PET-MAD-S 1.6 (machine-learned potential) predicts that ordered Sr0.5Ca0.5Ag (Fm-3m) has a bulk modulus B_0 of 39 GPa.
MACE-MPA-0 (machine-learned potential) predicts that OsCu5 (Cmmm) has a bulk modulus B_0 of 165 GPa.
In experiments on Li2O (Fm-3m), the bulk modulus is 75 GPa (antifluorite (alpha), powder XRD under pressure). PET-OMAD-S (machine-learned potential) gives antifluorite Li2O a bulk modulus B_0 of 79 GPa.
DFT (PBEsol) gives TiMo2 (Fd-3m) a bulk modulus B_0 of 208 GPa.
PET-OMAD-S (machine-learned potential) gives Nb2TiSiC4 (P3m1) a bulk modulus B_0 of 186 GPa.
PET-OMat-S (machine-learned potential) gives Ti2Ni2Cu2InAl (P-4m2) a bulk modulus B_0 of 138 GPa.
DFT (PBEsol) predicts that ordered GaP0.6Sb0.4 (Imm2) has a bulk modulus B_0 of 68 GPa.
PET-OMat-S (machine-learned potential) gives Cd5ZnTe3SSe2 (Cm) a bulk modulus B_0 of 41 GPa.
DFT (PBEsol) gives Ba2Ir (P6_3mc) a bulk modulus B_0 of 12 GPa.
PET-MAD-S 1.6+D3(BJ) (machine-learned potential) predicts that Ba2HFBr2 (P-4m2) has a bulk modulus B_0 of 38 GPa.
DFT (r2SCAN) predicts that Ba2CaS3 (P-3m1) has a bulk modulus B_0 of 49 GPa.
hybrid DFT (HSE06) gives AuRhCu2 (P4/mmm) (remark: doubtful: it relaxed to a cell whose proportions differ from the given one's by over 8%) a bulk modulus B_0 of 168 GPa.